Computed values

Compound; Symmetry; System; Theory; Calculated lowest direct bandgap [eV]; measured
monoclinic hafnium oxide; P2₁/c; pressure: 9 GPa; HSE06@PBE; 6.417; HfO2 (monoclinic, P21/c) at ambient pressure: smallest direct gap 5.61 eV (powder, 300 K, diffuse reflectance)
ScZnAlO₄; R3m; -; rev-vdW-DF2; 3.356; -
In2Si2O7; C2/m; at 3 GPa; DFT (r2SCAN); 3.711; -
KNaGeF₆; F4̄3m; -1.5% biaxial strain in (001), no Poisson relaxation; DFT (PBE); 5.774; -
molybdenum trioxide; -; sheet, biaxial in-plane strain ε = +2%; DFT (PBE); 3.048; -
TaNbO₅; P2₁/m; ε = +2.4% along [010], all other strain components zero; PBE0@PBE; 4.452; -
Cs2Sn2Cl5Br; Cmmm; -; DFT (PBEsol); 0.428; -
tantalum pentoxide; Cmmm; (100) plane strained biaxially by +2%; HSE06@PBE; 4.447; unstrained Ta2O5 (Amm2): band gap 4.0 eV (powder, diffuse reflectance)